{"formula": "SnAuLa", "sg": "P-6m2", "xc": "r2SCAN", "G-modulus [GPa]": 39, "Young modulus [GPa]": 99}
{"formula": "GaZn2K3Sb3", "sg": "P31m", "xc": "r²SCAN+rVV10", "G-modulus [GPa]": 20, "Young modulus [GPa]": 48}
{"formula": "Os3ReTb2", "sg": "P63/mmc", "xc": "PBE", "G-modulus [GPa]": 43.1, "Young modulus [GPa]": 121}
{"formula": "PdK2O2", "sg": "Immm", "xc": "r2SCAN", "G-modulus [GPa]": 21, "Young modulus [GPa]": 57}
{"formula": "KNaThF6", "sg": "P-3", "xc": "r2SCAN", "G-modulus [GPa]": 19.7, "Young modulus [GPa]": 52}
{"formula": "InAgLu", "sg": "P-62m", "xc": "r2SCAN", "G-modulus [GPa]": 42, "Young modulus [GPa]": 108}
{"formula": "HfNCl", "sg": "R-3m", "xc": "r²SCAN+rVV10", "G-modulus [GPa]": 27, "Young modulus [GPa]": 71}
{"formula": "TiLaSbO6", "sg": "P312", "xc": "r2SCAN", "G-modulus [GPa]": 57, "Young modulus [GPa]": 150}
{"formula": "Sr3Ge2O7", "sg": "I4/mmm", "case": "non-spin-polarized", "xc": "r2SCAN", "G-modulus [GPa]": 96, "Young modulus [GPa]": 237}
{"formula": "SrPd2Si2", "sg": "I4/mmm", "xc": "r2SCAN", "G-modulus [GPa]": 47, "Young modulus [GPa]": 122}
{"formula": "GaCaSi", "sg": "P-6m2", "xc": "r2SCAN", "G-modulus [GPa]": 46, "Young modulus [GPa]": 111}
{"formula": "InAuLa", "sg": "P-6m2", "xc": "r2SCAN", "G-modulus [GPa]": 29, "Young modulus [GPa]": 77}
{"formula": "ordered ThGe0.5Si0.5", "sg": "Cm", "xc": "r2SCAN", "G-modulus [GPa]": 44, "Young modulus [GPa]": 115}
{"formula": "Al2ZnSe4", "sg": "I-4", "xc": "r2SCAN", "G-modulus [GPa]": 28, "Young modulus [GPa]": 69}
{"formula": "half-Heusler AgMgSb", "xc": "r²SCAN+rVV10", "G-modulus [GPa]": 22, "Young modulus [GPa]": 59, "lab value": "AgMgSb (I-4c2): Young's modulus 55 GPa (polycrystal, nanostructure, indentation)"}
{"formula": "double perovskite InSr2SbO6", "xc": "r2SCAN", "G-modulus [GPa]": 75.7, "Young modulus [GPa]": 195}
{"formula": "NiSiP4", "sg": "P21/c", "xc": "r2SCAN", "G-modulus [GPa]": 104, "Young modulus [GPa]": 248}
{"formula": "MgTl2Br4", "sg": "Cmmm", "xc": "r²SCAN+rVV10", "G-modulus [GPa]": 9, "Young modulus [GPa]": 23}
{"formula": "CmTa4C5", "sg": "R-3m", "xc": "r2SCAN", "G-modulus [GPa]": 192.3, "Young modulus [GPa]": 468}
{"formula": "barringerite (Fe2P)", "xc": "PBE", "G-modulus [GPa]": 93, "Young modulus [GPa]": 245}
{"formula": "ReTa", "sg": "Pm-3m", "xc": "PBE", "G-modulus [GPa]": 147, "Young modulus [GPa]": 375}
{"formula": "K2MnBr6", "sg": "Fm-3m", "xc": "r²SCAN+rVV10", "G-modulus [GPa]": 10, "Young modulus [GPa]": 25}
{"formula": "LaTlF6", "sg": "P21/m", "xc": "r2SCAN", "G-modulus [GPa]": 31, "Young modulus [GPa]": 82}
{"formula": "CsC8P", "sg": "C2/m", "xc": "r²SCAN+rVV10", "G-modulus [GPa]": 22, "Young modulus [GPa]": 54}